Task: estimate the r2SCAN result for YLuSi2O7 (C2, No. 5).
Answer: hole eff. mass (directional harmonic avg.) 2.555 m_e

Q: What does PBE give for HfN (P6_3mc, No. 186)?
A: The E_form is -1.2 eV/atom.
Experimentally, HfN (NaCl type, Fm-3m) has a formation enthalpy of -369.4 kJ/mol.

Q: What does PET-MAD-S 1.6 (machine-learned potential) give for CuGaSe2 (Pmn2_1, No. 31) (biaxially strained by +2% in the (100) plane)?
A: The strain energy per atom is 5.787 meV per atom and the mean in-plane normal stress in the tension-positive convention is 2.096 GPa.

Q: What does PBEsol give for Cu2GeTe3 (Imm2, No. 44) (biaxially strained by +1% in the (100) plane)?
A: The DOS near EF (about ±0.2 eV) is 0.181 states/eV per atom, the strain energy per atom is 1.304 meV per atom and the mean in-plane normal stress in the tension-positive convention is 0.858 GPa.

Task: estimate the MACE-MPA-0 (machine-learned potential) result for AlScO3 (Pm-3m, No. 221).
Answer: GH 124.8 GPa, Young's modulus (Voigt–Reuss–Hill average) 313.9 GPa, single-crystal elastic constant C11 421.0 GPa, single-crystal elastic constant C12 114.1 GPa, single-crystal elastic constant C44 108.6 GPa and ν (Hill average) 0.258
Experiment gives AlScO3 (perovskite, Pnma) a shear modulus of 140 GPa (isotropic aggregate value).

Q: What does PBEsol give for Cd3In2GeO8 (Cm, No. 8)?
A: The lattice parameter along the a axis is 18.09 Å, the b lattice parameter is 3.372 Å, the length of lattice vector c is 6.230 Å, the crystal density is 6.753 g cm⁻³, the average nearest-neighbor distance is 2.039 Å and the β (conventional cell) is 96.64 degrees.

Q: What does PBE give for rock-salt GeTe?
A: The mean atomic volume is 27 Å^3/atom.
Experiment gives it a volume of 26.81 Å³/atom (diffraction).

Q: What does LDA give for Fe3GaO6 (R3) (-0.5% biaxial strain in the (0001) plane)?
A: The magnetic moment per atom is 0.5 μB per atom.

Task: estimate the PBEsol result for Al2PAs (R-3m, No. 166).
Answer: single-crystal elastic constant C33 150.3 GPa, single-crystal elastic constant C44 59.06 GPa, ν (Hill average) 0.288, polycrystalline longitudinal sound velocity 6.465 km s⁻¹, shear sound speed (polycrystalline) 3.527 km s⁻¹ and elastic-constant Debye temperature TD 455.7 K

Task: estimate the rSCAN result for Mg6SnAs (Amm2, No. 38).
Answer: DOS near EF (about ±0.2 eV) 0.350 states/eV per atom

Q: What does PET-OMAD-S (machine-learned potential) give for AgCu5Sn2 (Pm, No. 6) (remark: without LO-TO splitting)?
A: The maximum zone-center phonon frequency (no LO-TO splitting) is 205 cm-1.

Task: estimate the r2SCAN result for W3Mo5N8 (P-6m2, No. 187).
Answer: mean atomic volume 10 Å^3/atom

Q: What does PET-OMat-S (machine-learned potential) give for GeAs2S2Te2 (Imm2, No. 44)?
A: The E_form is 0.0 eV/atom.

Q: What does PBEsol give for ZrGe3O8 (C2/m, No. 12)?
A: The hole eff. mass (directional harmonic avg.) is 1.518 m_e.

Task: estimate the MACE-MPA-0 (machine-learned potential) result for WAl2 (P6_3/mmc, No. 194).
Answer: mean atomic volume 17 Å^3/atom

Q: What does PBE give for SiGe (Cm, No. 8) (+1.5% shear deformation between [010] and [001])?
A: The hole eff. mass (directional harmonic avg.) is 0.142 m_e, the strain energy per atom is 0.790 meV per atom and the shearing stress (τ) is 0.744 GPa.

Task: estimate the PET-OMAD-S (machine-learned potential) result for Zn5Se4Te (I-4m2, No. 119).
Answer: mean atomic volume 23 Å^3/atom

Task: estimate the r2SCAN+D4 result for KMgSb (P4/nmm) (-1.5% biaxial strain in the (110) plane).
Answer: mean atomic volume 31 Å^3/atom
In experiments on unstrained KMgSb (P4/nmm), the volume is 31.65 Å³/atom (diffraction).

Q: What does SevenNet-l3i5 (machine-learned potential) give for Cs2AgSbI6 (P4/mmm, No. 123) (biaxially strained by +3.6% in the (100) plane)?
A: The mean atomic volume is 47 Å^3/atom.

Task: estimate the SCAN result for cubic Ag2O (Pn-3m, No. 224) (biaxially strained by -1.5% in the (001) plane).
Answer: mean atomic volume 18 Å^3/atom
Experimentally, unstrained Ag2O (Pn-3m) has a volume of 17.98 Å³/atom (diffraction).

Q: What does r2SCAN give for ThGe2 (I4_1/amd, No. 141) (biaxially strained by -0.75% in the (001) plane)?
A: The perpendicular strain ε⊥ along the (001) normal is 0.993 %.

Task: estimate the LDA result for FeO (I-4m2, No. 119) (at 6 GPa).
Answer: mean atomic volume 9 Å^3/atom
In the lab, FeO (R-3m) at ambient pressure shows a volume of 10.07 Å³/atom (8 K, diffraction).

Task: estimate the LDA+U result for Ca3MnO4 (C2/m) (+0.5% biaxial strain in the (010) plane).
Answer: magnetic moment per atom 0.6 μB per atom

Q: What does PET-OMat-S (machine-learned potential) give for LaBi2 (Cmce, No. 64) (biaxially strained by +1% in the (010) plane)?
A: The strain energy per atom is 2.169 meV per atom and the mean in-plane normal stress in the tension-positive convention is 1.005 GPa.